{"formula": "Ca2MgTl3", "sg": "P4/mmm", "xc": "DFT (r2SCAN)", "density [g/cm^3]": 7.40, "decomposition energy (negative if stable) [meV/atom]": 24, "cohesive energy [eV/atom]": 2.39, "N(EF) [per eV per atom]": 0.46}
{"formula": "LaBi3", "sg": "Pm-3m", "xc": "DFT (r2SCAN)", "plasma energy ħω_p (r2SCAN) [eV]": 6.52, "electrical resistivity of a square nanowire 8 nm wide at 300 K (r2SCAN) [μΩ cm]": 49.5, "phonon-limited resistivity at 77 K from the Ziman formula (r2SCAN) [μΩ cm]": 8.38, "r2SCAN relative temperature coefficient of the electron-phonon resistivity, d(ln ρ)/dT, at 300 K [% per K]": 0.34, "r2SCAN Drude scattering time τ at 300 K [fs]": 3.3, "resistivity anisotropy ρ_max/ρ_min (r2SCAN)": 1}
{"formula": "CuAlBr₂Cl₂", "sg": "C2", "xc": "r²SCAN+D4", "formation energy from the elements [eV/atom]": -1.2}
{"formula": "rubidium zinc telluride Rb₂Zn₃Te₄", "sg": "C222", "xc": "hybrid DFT (HSE06)", "theoretical smallest direct gap [eV]": 2.25}
{"formula": "Lu2Zn3P4", "sg": "P63/mmc", "case": "temperature: 300", "xc": "DFT (r2SCAN)", "lattice thermal conductivity along the most conductive direction at 300 K (BTE, r2SCAN) [W/(m·K)]": 8.61, "r2SCAN-BTE orientationally averaged lattice thermal conductivity at 300 K in the isotopically pure limit [W/(m·K)]": 6.87, "four-phonon scattering fraction for heat-carrying modes at 300 K from the Boltzmann transport equation with r2SCAN [%]": 10, "Λ50 at 300 K (phonon BTE, r2SCAN) [nm]": 32.1}
{"formula": "lanthanum bismuth oxide LaBi₂O₆", "sg": "P3̄1m", "xc": "DFT (r2SCAN)", "formation energy from the elements [eV/atom]": -1.7}
{"formula": "actinium ruthenium indium boride AcRu₂In₂B", "sg": "Cmcm", "xc": "DFT (r2SCAN)", "density [g/cm^3]": 9.49, "decomposition energy (negative if stable) [meV/atom]": 68, "cohesive energy [eV/atom]": 4.91, "N(EF) [per eV per atom]": 0.49}
{"formula": "potassium tin antimonide KSn₂Sb₂", "sg": "R3̄m", "xc": "DFT-PBEsol", "ω_log [meV]": 4.8, "intrinsic London penetration depth [nm]": 103, "ξ_clean [nm]": 109, "relative width of the superconducting gap distribution on the Fermi surface [%]": 31, "electron–phonon coupling constant times mean square phonon energy [meV²]": 60}
{"formula": "manganese gallium carbide Mn₃GaC", "sg": "Pm3̄m", "xc": "DFT (r2SCAN)", "RMS Fermi velocity vF,rms [10⁵ m/s]": 2.39}
{"formula": "Ni-Pd-Zn compound NiPdZn₂", "sg": "I4/mmm", "xc": "DFT (r2SCAN)", "ρ(300 K) [μΩ cm]": 4}
{"formula": "ScAl3C3", "sg": "P63/mmc", "xc": "r²SCAN+rVV10", "conduction-band effective mass [m_e]": 0.39}
{"formula": "gallium selenide GaSe", "sg": "P2/m", "xc": "hybrid DFT (HSE06)", "theoretical electronic band gap [eV]": 1.9, "measured": "GaSe (2H epsilon layered hexagonal, P-6m2): band gap 1.96 eV (300 K, photoconductivity spectroscopy)"}
{"formula": "calcium aluminum germanide CaAlGe", "sg": "P6̄m2", "xc": "DFT-PBEsol", "magnetic moment [μB/atom]": 0.0}
{"formula": "cesium mercury chloride Cs₃HgCl₅", "sg": "I4/mcm", "xc": "DFT (r2SCAN)", "magnetic moment [μB/atom]": 0.0}
{"formula": "rubidium lithium lead telluride RbLiPb₂Te₃", "sg": "R3m", "xc": "r²SCAN+rVV10", "formation energy from the elements [eV/atom]": -0.8}
{"formula": "CaRh6P4", "sg": "P-6m2", "xc": "linear response in PBEsol", "dimensionless e-ph coupling constant": 0.57}
{"formula": "K₃SbS₄", "sg": "I4̄3m", "xc": "DFT (r2SCAN)", "static εr": 8}
{"formula": "LaRh2Si2", "sg": "I4/mmm", "xc": "r²SCAN+rVV10", "formation energy from the elements [eV/atom]": -1.1}
{"formula": "Li-Sn compound LiSn", "sg": "Pm3̄m", "xc": "r²SCAN+rVV10", "decomposition energy (negative if stable) [meV/atom]": 24, "N(EF) [per eV per atom]": 0.30}
{"formula": "CsCd₄Sb₂I₃", "sg": "P4̄m2", "xc": "r²SCAN+rVV10", "magnetic moment [μB/atom]": 0.0}
{"formula": "NaBa₂TlPo₄", "sg": "I4̄2m", "xc": "DFT (r2SCAN)", "optical permittivity ε_opt": 10.73}
{"formula": "potassium copper thorium selenide KCuThSe₃", "sg": "Cmcm", "xc": "hybrid DFT (HSE06)", "theoretical electronic band gap [eV]": 2.5}
{"formula": "Cs₂Al₂O₃(O₂)", "sg": "C2/m", "xc": "r²SCAN+rVV10", "formation energy from the elements [eV/atom]": -2.4}
{"formula": "lutetium technetium boride LuTcB₄", "sg": "Pmma", "xc": "DFT (r2SCAN)", "volume per atom [Å^3/atom]": 10}